formula, symmetry, case, expt., functional, volume [Å³/atom]
Co3Pt, "Pm-3m, No. 221", "biaxial ε∥ = -2.4%, (110) plane", -, MEAM (force field), 12.2
CdAg2SiSe2Te2, "Pc, No. 7", -, -, hybrid DFT (HSE06), 28.7
GeSe, P63/mmc, -, GeSe (Pnma): volume 22.91 Å³/atom (diffraction), rev-vdW-DF2, 22.9
Cd4SeSPo2, "Fmm2, No. 42", -, -, PET-MAD-S 1.6 (machine-learned potential), 32.2
Re2Nb2Se5Te3, "P3m1, No. 156", -, -, rev-vdW-DF2, 22.9
Mn2NiAu3, Cmmm, -, -, DFT (PBEsol), 14.8
Nb4Mo3Ir2, P-3m1, -, -, r²SCAN+rVV10, 16.2
C28H18N2O2, "P2_1/c, No. 14", pressurized to 4.5 GPa, "C28H18N2O2 (P21/c) at ambient pressure: volume 9.75 Å³/atom (296 K, diffraction)", r²SCAN+D4, 7.8